[r²SCAN] PdY₂CaO₆ [P2₁/c, #14]: DOS effective mass md* of the conduction band = 8.4 m_e, conduction-band effective DOS at 300 K = 6.1e+20 per cm³, E_CB2 − E_CB1 = 0.00 eV, mh = 2.0 m_e, hole DOS mass mdh = 1.9 m_e, Nv at 300 K = 6.6e+19 per cm³
[r2SCAN+U] CoMgF₆ [R-3, #148]: valence-band hole effective mass within the ab plane = 8.2 m_e, c-axis hole mass mh,c = 36 m_e
[r²SCAN] RhAcF₇ [P2₁, #4]: DOS effective mass md* of the conduction band = 36 m_e, conduction-band effective DOS at 300 K = 5.4e+21 per cm³, energy of the next same-spin conduction band above the lowest conduction band = 0.00 eV, mh = 15 m_e, hole DOS mass mdh = 11 m_e, Nv at 300 K = 8.9e+20 per cm³
[r2SCAN+rVV10] PbRa₄S₅ [I4, #79]: V/N = 34.0 A^3/atom
[r2SCAN+rVV10] PtTeSe [P3m1, #156]: compression modulus = 59 GPa
[HSE06] GdNbO4 [I41/a]: calculated energy band gap = 5.54 eV; vs expt.: GdNbO4 (C2/c): optical gap = 4.93 eV (from a fit that allows for excitons, at an unstated temperature, by diffuse reflectance, on a powder)
[r²SCAN] Pd₇La₃Ge₂ [I4/mmm, #139]: unscreened Drude ħω_p = 3.25 eV, minimum unscreened plasma energy over polarizations = 2.73 eV, lowest-energy plasmon = 10.98 eV, fraction of incident sunlight absorbed by an opaque specimen = 48 %, visible light transmittance of a 10 nm film = 26 %, hyperbolic bandwidth = 0.00 eV
[r2SCAN+rVV10] NaEu2Se3 [Immm]: C_abs/V of a small sphere in water (400–700 nm) = 4.0 μm²/μm³, C_abs/V of a small sphere in water (700–1350 nm) = 1.5 μm²/μm³
[r²SCAN] VTaB₄ [Immm, #71]: mean Bader charge on tantalum atoms = 1.60 e, mean Bader charge on vanadium atoms = 1.27 e, mean Bader charge on boron atoms = -0.72 e
[r²SCAN] Gd2W2O9 [P21/c]: ∂Eg/∂p = 15.5 meV/GPa, calculated band-gap deformation potential dE_g/d ln V = -2.03 eV, calculated derivative of the smallest direct gap with respect to ln V = -2.08 eV, normalized volume derivative of the magnetic moment, (V/M)(dM/dV) = 0.01, hydrostatic bulk modulus = 131 GPa
[r²SCAN] Pd₃ZnAg₄O₈ [C2/m, #12]: g(EF) = 0.27 per eV per atom
[r2SCAN+rVV10] V₂NpRb₃Se₆ [C2/m, #12]: mean Bader charge on rubidium atoms = 0.77 e, mean Bader charge on neptunium atoms = 1.87 e, mean Bader charge on vanadium atoms = 1.37 e, mean Bader charge on selenium atoms = -1.15 e